DFT results

crystal  symmetry  case  observed  theory  remark  average electron effective mass [m₀]
Zr2SnCaO6  Pmm2  -  -  PBE  -  0.65
ZnCdTe2  P3m1  -  -  PBEsol  -  0.06
SnZn2GeO6  R3  -  -  PBE+D3  -  0.19
Mg4TeO7  F-43m  biaxially strained by -3.6% in the (001) plane  -  PBEsol  -  0.30
SnAl2BaO6  R32  P = 3 GPa  -  PBE  -  0.19
TiMgS3  P4mm  -  -  vdW-DF-C09  doubtful  0.45
Zn4Cd4Te7Se  P3m1  -  -  RPBE  -  0.09
TiZrBa2O6  P4/mmm  (001) in-plane biaxial strain of +2%, no out-of-plane cell relaxation  -  PBE  -  0.69
baddeleyite-type NbNO  P2_1/c  -  -  PBE  -  0.95
ZnGaInO4  R3m  -  ZnGaInO4 (R-3m): electron mass = 0.2 m_e (Seebeck coefficient against carrier density)  PBE  -  0.18
BaAg2SnS4  I222  +4.5% shear strain between [100] and [010]  -  revPBE  -  0.35
Zn2CdMg2O5  R3m  -1% axial strain in the [11-20] direction  -  PBE  -  0.22
ceria (CeO2)  Fm-3m  -  -  PBE  doubtful  3.22
Cd2BeSe2Te  P3m1  -  -  PBE  -  0.10
SrBa2SO6  Fm-3m  -  -  WC  -  0.50
Na2Zn2CSe  P4mm  -1.2% uniaxial strain along [001]  -  vdW-DF-cx  -  0.12